DFT results

Within DFT (PBEsol), RhLiK2F6 [Fm-3m] is found to have a volume of 12.9 Å³ per atom.

Sn3MoS7Te [P3m1] was studied in r2SCAN+rVV10, where its volume equals 22.8 Å³ per atom.

Within r2SCAN meta-GGA, AlPtSr [P213] is found to have a volume of 25.2 Å³ per atom.

1T-TiTe2 (uniaxial strain ∥ [11-20]: +0.5%) was studied in HSE06+D3(BJ), where its volume equals 24.5 Å³ per atom. In the lab, unstrained TiTe2 (P-3m1) shows a volume of 26.76 Å³/atom (diffraction).

Within r2SCAN meta-GGA, ordered ScSi1.25Ge0.75 [Cm] is found to have a volume of 17.4 Å³ per atom.

Within DFT (PBEsol), SnAg2Ba2Se4S [Cm] is found to have a volume of 25.5 Å³ per atom.

Within DFT (PBEsol), Pt8Al [I4/mmm] is found to have a volume of 14.8 Å³ per atom.

CoLiCs2F6 [P-3m1] was studied in MS-B86bl, where its volume equals 18.9 Å³ per atom.

AlLiS2 [R3m] was studied in DFT (PBEsol), where its volume equals 17.0 Å³ per atom.

BiCoLa4Sb [Amm2] was studied in DFT (PBEsol), where its volume equals 28.8 Å³ per atom.

In5BN5P [Cm] was studied in DFT (PBEsol), where its volume equals 15.1 Å³ per atom.

Al4AuCuHf6 [I4/mmm] was studied in r2SCAN meta-GGA, where its volume equals 18.3 Å³ per atom.

Within MS1, CdInCsCl6 [P312] is found to have a volume of 34.8 Å³ per atom.

La3RuSn [Pm-3m] (at 1 GPa) was studied in DFT (PBEsol), where its volume equals 30.4 Å³ per atom.

CdZn2Ca3S3Se3 [Cm] was studied in DFT (PBEsol), where its volume equals 25.5 Å³ per atom.

ordered Cu2ZnSi0.5Ge0.5S4 [C2] (uniaxial strain ∥ [010]: +2%) was studied in DFT (PBEsol), where its volume equals 18.0 Å³ per atom.

TaSnO3 [C2] was studied in DFT (PBEsol), where its volume equals 16.7 Å³ per atom. Measurements on TaSnO3 (Pm-3m) find a volume of 11.68 Å³/atom (diffraction).

Within DFT-LDA, Pb2FeC6N6 [P-3] is found to have a volume of 15.2 Å³ per atom.

ε-NbN [P63/mmc] (at 6 GPa) was studied in TM, where its volume equals 10.6 Å³ per atom. As measured, NbN (Fm-3m) at ambient pressure has a volume of 10.52 Å³/atom (diffraction).

Within r2SCAN+D3(BJ), MoW2S2Se2Te2 [P3m1] ((0001) in-plane biaxial strain of +1.5%) is found to have a volume of 22.2 Å³ per atom.

Sn3CuBa [I4mm] was studied in r2SCAN meta-GGA, where its volume equals 27.0 Å³ per atom.

Ba2AlNbO6 [Fm-3m] was studied in vdW-DF2, where its volume equals 13.6 Å³ per atom.

AlGa6P3As4 [Imm2] was studied in vdW-DF2, where its volume equals 24.2 Å³ per atom.

Within DFT (PBEsol), AlTlZn2Cl4 [Cm] is found to have a volume of 25.9 Å³ per atom.

CH4N2S [Pmc21] (at 4 GPa) was studied in HSE06+D3, where its volume equals 8.8 Å³ per atom.

Sc2Ba2O5 [P4/mmm] was studied in mBEEF, where its volume equals 16.0 Å³ per atom.

Within TM, Rh3V [Pm-3m] is found to have a volume of 13.5 Å³ per atom. Measurements on it find a volume of 13.66 Å³/atom (diffraction).

C6H5NO3 [P21/m] was studied in r2SCAN+D3(BJ), where its volume equals 9.6 Å³ per atom. Measurements on C6H5NO3 (P21/m) find a volume of 9.91 Å³/atom (125 K, diffraction).

Within r2SCAN meta-GGA, PbAu6Sr2 [Fm-3m] is found to have a volume of 24.8 Å³ per atom.

Hg3Cd3S2Se4 [P3m1] was studied in Stillinger-Weber (force field), where its volume equals 26.9 Å³ per atom.

ordered RbNaAuSb0.5P0.5 [Pm] was studied in DFT (PBEsol), where its volume equals 28.2 Å³ per atom.

Ba4SnGe3O12 [P1] (-2% biaxial strain in the (001) plane) was studied in DFT (PBEsol), where its volume equals 16.7 Å³ per atom.